Q: What does r²SCAN give for monoclinic GdO6Y3 (C2, monoclinic)?
A: The mean atomic volume is 15.1 Å³ per atom.

Task: estimate the r2SCAN+U result for yavapaiite (FeKO8S2).
Answer: mean atomic volume 13.8 Å³ per atom
When it is measured, the volume is 13.74 Å³/atom (diffraction).

Q: What does r2SCAN+U give for triclinic NaO6Si2Ti (P-1, triclinic)?
A: The mean atomic volume is 11.0 Å³ per atom.
In experiments on NaO6Si2Ti (P-1), the volume is 10.88 Å³/atom (100 K, diffraction).

Q: What does r2SCAN+rVV10 give for monoclinic S3Sn2 (P2_1/m, monoclinic)?
A: The mean atomic volume is 24.2 Å³ per atom.
Measurements on S3Sn2 (Pnma) find a volume of 23.28 Å³/atom (diffraction).